DFT results

HISS predicts that the (110) facet of Sc2CrF8 (C2/m) (10.2 Å thick layer) has a largest spin moment on one atom of 3.328 μB.

rVV10 gives a neutral S vacancy (VS) (site 1 of 10) in TiSn3NbS10 (P3m1) (45-atom simulation cell) a density of states within about 0.4 eV of the Fermi level of 0.277 states/eV per atom.

HSE12 gives a Ga-on-Al substitution (GaAl) (site 2 of 2) in Al2B3As3Sb2 (C2) (substituted fraction x = 1/10) a density of states within about 0.4 eV of the Fermi level of 0.014 states/eV per atom.

r2SCAN predicts that the (110) facet of CaMoO4 (I41/amd) (5.2 Å thick layer) has a calculated smallest direct gap of 4.427 eV. As measured, bulk CaMoO4 (I41/a) has a band gap of 3.87 eV (powder, optical band gap).